MnCo2Ge in Fm-3m by vdW-DF2 → average volume per atom 12.7 Å³/atom
IrGe in Pnma by HSEsol → average volume per atom 15.1 Å³/atom [measured: volume = 15.37 Å³/atom (diffraction)]
Ga2Na2GeS6 in Fdd2 by revPBE+D3 → average volume per atom 22.6 Å³/atom [measured: volume = 23.31 Å³/atom (293 K, diffraction)]
alpha-Bi by HSEsol → average volume per atom 34.4 Å³/atom [measured: volume = 35.38 Å³/atom (diffraction)]
C14 Mn2Hf by DFT-PBEsol → average volume per atom 13.5 Å³/atom [measured: volume = 14.79 Å³/atom (diffraction)]
wolframite InTaO4 in P2/c by r2SCAN+rVV10 → average volume per atom 12.0 Å³/atom [measured: volume = 11.98 Å³/atom (diffraction)]
YTe3 in Cmcm by r2SCAN+D3 → average volume per atom 29.9 Å³/atom
Fe2BP3O12 in P63/m by vdW-DF-cx → average volume per atom 11.5 Å³/atom [measured: volume = 11.49 Å³/atom (293 K, diffraction)]
orthorhombic SiSe2 in Ibam by DFT-r2SCAN → average volume per atom 30.6 Å³/atom [measured: volume = 28.28 Å³/atom (diffraction)]
Na2SO3 in P-3 by PBE0 → average volume per atom 13.3 Å³/atom [measured: volume = 13.10 Å³/atom (diffraction)]
NaNO2 in Imm2 by LAK → average volume per atom 12.4 Å³/atom [measured: volume = 13.92 Å³/atom (diffraction)]
B1 PbS by vdW-DF-cx → average volume per atom 25.9 Å³/atom [measured: volume = 25.91 Å³/atom (150 K, diffraction)]
antigorite (Mg48Si34O147H62) by revPBE+D3 → average volume per atom 10.0 Å³/atom
Pb3B3O10N in Pnma by PBE+D3 → average volume per atom 13.8 Å³/atom [measured: volume = 13.46 Å³/atom (293 K, diffraction)]
EuB6 in Pm-3m by DFT-PBEsol → average volume per atom 10.0 Å³/atom [measured: volume = 10.51 Å³/atom (diffraction)]
Li2B4O7 in I41cd by revPBE+D3 → average volume per atom 8.8 Å³/atom [measured: volume = 8.85 Å³/atom (diffraction)]
TiBr4 in Pa-3 by revPBE+D3 → average volume per atom 33.4 Å³/atom [measured: volume = 35.67 Å³/atom (diffraction)]
PbFeO(BO3) in Pnma by PBE+U → average volume per atom 13.3 Å³/atom [measured: volume = 12.39 Å³/atom (293 K, diffraction)]
pyrite-type SiP2 in Pa-3 by BLYP → average volume per atom 16.9 Å³/atom [measured: volume = 15.28 Å³/atom (diffraction)]
L12 Al3Sc in Pm-3m by PET-MAD (a learned potential that was trained on r2SCAN), at its own relaxed structure and not DFT's → average volume per atom 17.2 Å³/atom
Fe2Ge3 in P-4c2 by OFR2 → average volume per atom 13.3 Å³/atom
CoSb3 in Im-3 by DFT-r2SCAN → average volume per atom 23.2 Å³/atom [measured: volume = 23.05 Å³/atom (diffraction)]
CuBaSeF in P4/nmm by DFT-HSE06 → average volume per atom 20.7 Å³/atom
orpiment (As2S3) in P21/c by PBE0 → average volume per atom 28.9 Å³/atom [measured: volume = 23.14 Å³/atom (diffraction)]